Crystal	Symmetry	Case	Theory	Remark	Result	observed
Rb2Li2ZrTe4	C2, monoclinic	neutral vacancy on the Li sublattice (VLi) (site 2 of 2), supercell of 36 atoms	DFT (r2SCAN)	doubtful: the moment doesn't fit the electron count, so bands are partly filled on this k-mesh	total magnetization of the cell 0.500 μB; largest on-site spin moment 0.062 μB	-
Ni2Cu7	P-31m, trigonal	neutral vacancy on the Cu sublattice (VCu) (next to 10 Cu and 2 Ni), supercell of 27 atoms	DFT (r2SCAN)	-	average DOS within approximately ±0.4 eV of the Fermi level 0.575 states/eV per atom	-
MnFe2Si	Fm-3m	Mg substituting for Si, 1 in 8	DFT (r2SCAN)	doubtful	substitution energy 2.46 eV	-
Cu4ZnAl3	Pmma, orthorhombic	-	DFT (PBEsol)	-	average DOS within approximately ±0.4 eV of the Fermi level 0.209 states/eV per atom	-
ZrTiN	Pmmn, orthorhombic	-	PET-OMAD-S (machine-learned potential)	-	ΔHf -1.39 eV atom⁻¹	-
Sr5Sn2	-	(001) film, approximately 8 Å thick, with In on the outermost Sn sites	DFT-LDA	-	average DOS within approximately ±0.2 eV of the Fermi level 0.885 states/eV per atom	-
KCeSe4	P4/nbm	(100) surface, 12.5 Å film	hybrid DFT (HSE06)	doubtful	calculated bandgap energy 1.96 eV	bulk KCeSe4 (P4/nbm): band gap 1.54 eV (UV-vis reflectance)
Y3GaSe2	Immm	(010) surface, 5.7 Å film	DFT (r2SCAN)	-	average DOS within approximately ±0.2 eV of the Fermi level 0.314 states/eV per atom	-
filled skutterudite Co4SnSb12	-	neutral vacancy on the Co sublattice (VCo), 34-atom cell, μi = μi(pure element)	hybrid DFT (HSE06)	doubtful: it includes the strain energy of another functional's geometry	formation enthalpy 1.51 eV	-
Ti4Mo2Ge5	C2/c, monoclinic	Al on the Ge site (AlGe) (next to 2 Ge, 4 Mo and 5 Ti), substitution level 1/20	hybrid DFT (HSE06)	-	average DOS within approximately ±0.4 eV of the Fermi level 0.405 states/eV per atom	-
Al4B2As3Sb3	Cm, monoclinic	Se on the As site (SeAs) (next to 1 B), 16.7% Se doping	hybrid DFT (HSE06)	-	calculated E_gap (HOMO-LUMO) 0.000 eV	-
MgZn2SSe2	P3m1, trigonal	(11-20) facet, 6.0-Å-thick slab	HSEsol	-	calculated Eg^dir 3.247 eV	-
AgNCO	P2_1/m, monoclinic	Cl on the O site (ClO), substitution level 1/8	SCAN+rVV10	-	total magnetization of the cell 1 μB; largest on-site spin moment 0.167 μB	-
RbCl2	I4/mmm, tetragonal	S on the Cl site (SCl) (6-fold site), substitution level 1/20	DFT (PBEsol)	-	total magnetization of the cell 1 μB; largest on-site spin moment 0.369 μB	-
Sc3Ag2Ga4	C2/m, monoclinic	(010) facet, 8.8-Å-thick slab	hybrid DFT (HSE06)	doubtful: it includes the strain energy of another functional's geometry	surface formation energy 1.26 J/m^2	-
SnSeTe	Pnma, orthorhombic	(010) facet, 8.1-Å-thick slab	DFT (PBEsol)	-	average nearest-neighbor distance ⟨dNN⟩ 2.682 angstrom; film thickness (nucleus to nucleus) 6.308 angstrom; smallest interatomic separation 2.579 angstrom	-
NbW2MoCo8	P-4m2	neutral Co vacancy (site 1 of 2), 24-atom cell	r2SCAN+rVV10	-	average DOS within approximately ±0.4 eV of the Fermi level 1.064 states/eV per atom; spin polarization P close to the Fermi level -25.61 %; total magnetization of the cell 28.82 μB; largest on-site spin moment 1.926 μB	-
Nb4Pt5Sn5	P1, triclinic	Al on the Pt site (AlPt) (7-fold site), substitution level 1/10	DSH	doubtful: the moment doesn't fit the electron count, so bands are partly filled on this k-mesh	calculated widest band gap in the vicinity of the Fermi level 0.224 eV; calculated E_gap (HOMO-LUMO) 0.000 eV; total magnetization of the cell 1.5 μB; largest on-site spin moment 0.567 μB	-
Y2Rh2In	Immm, orthorhombic	-	DFT (PBEsol)	-	ΔHf -0.77 eV atom⁻¹	-
La3FeAu	C2/m, monoclinic	(010) facet, 3.8-Å-thick slab	hybrid DFT (HSE06)	doubtful: it includes the strain energy of another functional's geometry	surface formation energy 0.94 J/m^2	-
Pd5Au2Zn2	C2/m, monoclinic	(010) facet, 4.0-Å-thick slab	hybrid DFT (HSE06)	-	average DOS within approximately ±0.2 eV of the Fermi level 0.286 states/eV per atom	-
Sc3CoAl3Sn2	P-62m, hexagonal	(10-10) facet, 6.0-Å-thick slab	PBEsol+DMFT	-	largest lasting magnetic moment of any d shell in the paramagnetic regime 0.154 μB; maximum short-time (τ = 0) d-shell moment 1.403 μB; quasiparticle mass enhancement 1/Z 1.083	-
In3As2Sb	P6_3mc, hexagonal	Si on the As site (SiAs) (site 1 of 2), substitution level 1/12	DFT (PBEsol)	-	substitution energy 1.12 eV	-
Sc2ZrN3	P-3m1, trigonal	Pb on the Zr site (PbZr), substitution level 1/4	DFT-LDA	-	average DOS within approximately ±0.4 eV of the Fermi level 0.200 states/eV per atom	-
Ag4Bi3SbO4S4	I4mm, tetragonal	-	r2SCAN+D3(BJ)	-	ΔHf -0.76 eV atom⁻¹	-
ScPd14Zn	P4/mmm, tetragonal	-	hybrid DFT (HSE06)	-	ΔHf -0.40 eV atom⁻¹	-
PdBiS	P2_13, cubic	-	vdW-DF2	-	average DOS within approximately ±0.4 eV of the Fermi level 0.408 states/eV per atom	-
Al4N2PAs	P3m1, trigonal	(11-20) facet, 5.3-Å-thick slab	DFT-LDA	-	electron affinity 4.01 eV	-
Ba2Sr2Cu	P4/mmm, tetragonal	neutral Cu interstitial (Cu_i), 30-atom cell, μi = μi(pure element)	r2SCAN+rVV10	-	formation enthalpy 0.32 eV	-
Y3ScPd8Cu4	Immm	-	DFT (r2SCAN)	-	average DOS within approximately ±0.4 eV of the Fermi level 0.292 states/eV per atom; energy relative to the composition-weighted average of ScPd2Cu and YPd2Cu in their I4/mmm forms 3.755 meV atom⁻¹	-
AgCdInSe3	Cm, monoclinic	(010) facet, 8.5-Å-thick slab	hybrid DFT (HSE06)	-	electron affinity 4.16 eV	-
Mg6In2Ga	Immm, orthorhombic	-	DFT (r2SCAN)	-	volume per atom 21.5 Å³ per atom	-